Calculated properties

compound; symmetry; case; functional; remark; result; experiment
Ga2MgN4Sn; #7; -; the study of doping limits (r2SCAN, against HSE06's band edges); -; "p-type pinning level E_pin − E_VBM 1.32 eV; upper limit of the Fermi level under n-type doping, measured down from the CBM 0.31 eV; min(n-type doping limit below CBM, p-type doping limit above VBM) 0.31 eV"; -
MgSc3Rh4Te4; P-43m; (110) surface; RPBE; -; H adsorption energy (RPBE) -0.24 eV; -
Cs2Mg2O12S3; #198; -; DFT-r2SCAN; -; "density 3.81 g cm⁻³; decomposition energy (negative if stable) -20 meV per atom; cohesive energy Ec 4.63 eV atom⁻¹"; -
CuGa2O4; #11; -; r2SCAN+U+rVV10; -; volume 10.3 Å³ per atom; -
Ti4Ni3Pd9; P-6m2; (0001) surface, no spin; DFT-r2SCAN; -; surface formation energy 1.67 J m⁻²; -
FeGeW; #216; -; DFT-r2SCAN; -; E_form 0.04 eV atom⁻¹; -
Br36IRb12U5; #2; -; r2SCAN+U; the magnetic order is undecided; "maximum atomic magnetic moment μ_max 1.96 μ_B; saturation magnetisation μ_0M_s 0.04 T; E(lowest non-FM order) − E(FM) 0.0 meV per magnetic atom"; -
CuO3Si; #10; -; r2SCAN+U+rVV10; -; bulk modulus K 39 GPa; -
Ba4Cu3O9Se; #160; -; r2SCAN+U; -; "modulus of elasticity in shear 40 GPa; E-modulus 105 GPa"; -
BaSSbY; #129; -; r2SCAN+rVV10; -; "density 5.11 g cm⁻³; decomposition energy (negative if stable) 46 meV per atom; cohesive energy Ec 4.99 eV atom⁻¹; electronic density of states at the Fermi level N(EF) 0.07 per eV per atom"; -
Al2H6B3C3P5O20; #4; -; DFT-HSE06; -; E_form -2.00 eV atom⁻¹; -
Mg12Ni5O21Ti2; #5; -; DFT-r2SCAN; -; E_form -2.54 eV atom⁻¹; -
Ta2TlZr; #129; -; DFT-r2SCAN; -; E_form 0.05 eV atom⁻¹; -
Nowotny–Juza LiNZn; -; (110) face; RPBE; -; "O adsorption energy (RPBE) 1.29 eV; *CO adsorption energy ΔE from RPBE -1.60 eV; RPBE adsorption energy of O relative to that of CO 2.90 eV"; -
Fe5N6Si; #5; -; DFT-r2SCAN; -; E_form -0.34 eV atom⁻¹; -
Ag3F6In; #132; (210) face; r2SCAN+rVV10; "a learned potential puts a cut that couldn't be used 0.10 J/m² lower; the crystal distorts in a learned potential"; "semi-local DFT electron affinity (EA) 5.63 eV; semilocal ionization energy 6.47 eV"; -
InLiMg14S15Se; #8; -; DFT-HSE06; -; volume 22.9 Å³ per atom; -
KNbW6S14; P-6; -; the study of doping limits (r2SCAN+rVV10, against HSE06's band edges); -; "p-type pinning level E_pin − E_VBM 1.35 eV; upper limit of the Fermi level under n-type doping, measured down from the CBM 0.71 eV; min(n-type doping limit below CBM, p-type doping limit above VBM) 0.71 eV"; -
AgHInO4Sc; #11; -; DFT-r2SCAN; -; calculated direct gap Eg^dir 2.20 eV; -
V2O5; P4/n; (001) surface; r2SCAN+D4; -; surface formation energy 0.25 J m⁻²; -
BFe; #63; -; DFT-r2SCAN; -; volume 8.1 Å³ per atom; BFe (Pnma): volume = 8.23 Å³/atom (300 K, diffraction)
Ba3Mg4Si4; Immm; (011) surface; DFT-r2SCAN; -; ionization energy 2.13 eV; -
CaLaO2; #166; (10-14) face; DFT-r2SCAN; -; surface formation energy 0.77 J m⁻²; -
La2(CN2)3; C2/m; -; DFT-r2SCAN; -; E_form -0.93 eV atom⁻¹; La2(CN2)3 (phase not stated): formation enthalpy = -229 kcal/mol (298 K)
IrPt; #166; -; DFT-r2SCAN; -; volume 14.7 Å³ per atom; -
TaW3C3; Pm-3m; -; DFT-r2SCAN; -; net magnetization 0.00 μ_B/atom; -
Sm3InS6; Pnnm; -; DFT-r2SCAN; 4f moments left out; net magnetization 0.00 μ_B/atom; -
CuRbSeSiTe2; #20; -; r2SCAN+rVV10; -; E_form -0.51 eV atom⁻¹; -
In3O6Sc; #206; -; DFT-HSE06; -; calculated electronic band gap 3.53 eV; -
Al47Mo9Ti8; #47; -; DFT-r2SCAN; -; bulk modulus K 135 GPa; -
Ba2BeN2O2Si; #36; (100) face; r2SCAN+rVV10; -; "semilocal ionization energy 3.74 eV; semi-local DFT electron affinity (EA) 0.67 eV"; -
N21Y17Zr2; #47; -; DFT-r2SCAN; -; net magnetization 0.00 μ_B/atom; -